[DFT-LDA] tetragonal LiInO2 in P4/nmm, #129, +1.5% isotropic strain within the (001) plane: ΔE vs. the undeformed cell = 2.715 meV/atom, direction-averaged in-plane stress σip (positive for tension) = 2.570 GPa
[rigid-ion Morse (force field)] orthorhombic SnGeO4 in Cmmm, #65, +0.75% isotropic strain within the (001) plane: ΔE vs. the undeformed cell = 1.743 meV/atom, direction-averaged in-plane stress σip (positive for tension) = 3.459 GPa
[BLYP] Pb2CoZnS4 in P4/mmm, at 2 GPa: D(E) averaged from about 0.2 eV below to about 0.2 eV above EF = 0.546 states/eV per atom, degree of spin polarisation around EF = -71.63 %, maximum site-projected spin moment = 1.239 Bohr magnetons
[GW (G₀W₀@PBE)] cubic SrTiO3 in Pm-3m, +2.4% biaxial strain in the (110) plane: calculated bandgap energy = 3.05 eV [experiment: unstrained SrTiO3 (Pm-3m): band gap 3.2 eV (powder, photoelectrochemical photocurrent spectrum)]
[GGA-PBEsol] orthorhombic Pd3Sn in Pmmn, #59, -0.8% isotropic strain within the (100) plane: D(E) averaged from about 0.2 eV below to about 0.2 eV above EF = 0.374 states/eV per atom, ΔE vs. the undeformed cell = 1.847 meV/atom, direction-averaged in-plane stress σip (positive for tension) = -2.374 GPa
[GGA-PBE] Hf2ZrMoO8 in Amm2 (remark: doubtful: differences from other cells or methods may come from unequal k-meshes, smearings or other settings): maximum site-projected spin moment = 1.140 Bohr magnetons
[GGA-PBE] Li6Hf2O7 in C2/c, +1.2% uniaxial strain along [100]: cell volume per atom = 10.5 Å^3/atom
[GGA-PBE] hexagonal Ga2InN3 in P63mc, #186: cell volume per atom = 13.2 Å^3/atom
[r2SCAN+D3(BJ)] InBSb2 in R3m: D(E) averaged from about 0.2 eV below to about 0.2 eV above EF = 0.146 states/eV per atom
[rev-vdW-DF2] Cr2PtSe2Te4 in P3m1: heat of formation = -0.30 eV atom⁻¹
[GGA-PBEsol] NaAgCl2 in R-3m: calculated density = 3.981 g cm⁻³, mean nearest-neighbor separation = 2.747 Å
[GGA-PBEsol] tetragonal PbAl2HfO6 in P4/mmm, #123: calculated bandgap energy = 2.17 eV
[GGA-PBEsol] tetragonal LaCu2PS2 in I4/mmm, #139: D(E) averaged from about 0.2 eV below to about 0.2 eV above EF = 1.312 states/eV per atom
[GGA-PBE] trigonal ScAlN2 in P3m1, #156, at a pressure of 9 GPa: a = 3.300 Å, c-axis lattice parameter = 5.062 Å, calculated density = 3.477 g cm⁻³, mean nearest-neighbor separation = 1.923 Å, shortest center-to-vertex distance in the N coordination polyhedron = 1.866 Å, longest center-to-vertex distance in the N coordination polyhedron = 2.130 Å
[AM05] hexagonal Ni2Pd in P-6m2, #187: D(E) averaged from about 0.2 eV below to about 0.2 eV above EF = 1.956 states/eV per atom, degree of spin polarisation around EF = -80.39 %, maximum site-projected spin moment = 0.829 Bohr magnetons
[rev-vdW-DF2] hexagonal MoSeTe in P63mc, #186, +1% isotropic strain within the (0001) plane: ΔE vs. the undeformed cell = 2.313 meV/atom, direction-averaged in-plane stress σip (positive for tension) = 1.698 GPa
[Stillinger-Weber (force field)] trigonal Zn2SeTe in P3m1, #156: bulk modulus = 78 GPa
[PET-MAD-S 1.6 (machine-learned potential)] cubic InN: cell volume per atom = 15.6 Å^3/atom [experiment: InN (P63mc): volume 15.39 Å³/atom (diffraction)]
[PBE+U] MgNi6O8 in P-1: magnetic moment per atom = 0.40 μB/atom
[PET-OMat-S (machine-learned potential)] orthorhombic Ni2Cu2In3Sn in Pmm2, #25: polycrystalline shear modulus in the Voigt-Reuss-Hill approximation = 25.35 GPa, Hill Young's modulus EH = 69.05 GPa
[PBE+D3(BJ)] TlGaSSe in R3m: calculated density = 6.285 g cm⁻³, mean nearest-neighbor separation = 2.536 Å, a = 3.842 Å, Tl-site bond length averaged over the 4 nearest neighbours = 2.671 Å
[Tersoff (force field)] tetragonal Ge2Si in I-4m2, #119, +2% isotropic strain within the (001) plane (remark: without LO-TO splitting): highest phonon wavenumber at q = 0 (without LO–TO splitting) = 434 cm-1
[PET-MAD-S 1.6 (machine-learned potential)] rhombohedral Ge2BiSb3Te8 in R3m, #160: C44 = 19.42 GPa
[GFN1-xTB (tight binding)] monoclinic ZrTi6N7 in C2/m, #12, +1.6% isotropic strain within the (001) plane: cell volume per atom = 9.4 Å^3/atom
[GGA-PBEsol] rhombohedral AgCuCl2 in R-3m, #166, at a pressure of 4 GPa: ΔV/V0 = -5.447 %
[GGA-PBEsol] hexagonal CdS in P63mc, #186, at a pressure of 12 GPa: a = 3.924 Å, c-axis lattice parameter = 12.84 Å, calculated density = 5.606 g cm⁻³, mean nearest-neighbor separation = 2.404 Å, Cd-site bond length averaged over the 4 nearest neighbours = 2.404 Å [experiment: CdS (hexagonal (6mm), P63mc) at ambient pressure: density 4.825 g/cm³ (single crystal)]
[GGA-PBEsol] chalcopyrite AgGaSe2: cell volume per atom = 24.5 Å^3/atom [experiment: volume 24.42 Å³/atom (diffraction)]
[AM05] α′-CoFe (remark: doubtful: it includes the strain energy of another functional's geometry): ΔE relative to the CuPt-type structure = -110.3 meV/atom
[GGA-PBEsol] HfTi3Se6S2, two-dimensional crystal, constrained to the HfSn3Se6S2 lattice (remark: doubtful: the gap is so narrow that the bands may be inverted): harmonic average of the effective mass of holes over crystal directions = 0.116 m_0
[r²SCAN] HfTa2Ge6 in C222, -2% biaxial strain in the (100) plane: a = 5.058 Å, b = 8.468 Å, c-axis lattice parameter = 6.695 Å, calculated density = 11.30 g cm⁻³, mean nearest-neighbor separation = 2.633 Å, shortest center-to-vertex distance in the Hf coordination polyhedron = 2.688 Å
[PET-OMat-S (machine-learned potential)] monoclinic WMo5N6 in C2/m, #12: polycrystalline shear modulus in the Voigt-Reuss-Hill approximation = 215.9 GPa, Hill Young's modulus EH = 536.7 GPa, νH = 0.243, longitudinal wave velocity of the polycrystalline aggregate = 7.865 km s⁻¹, transverse sound velocity vt of the polycrystalline aggregate = 4.584 km s⁻¹, Debye temperature (elastic) = 701.1 K
[GGA-PBEsol] Ba3HfTi2O9 in P4mm: electron effective mass = 0.63 m_0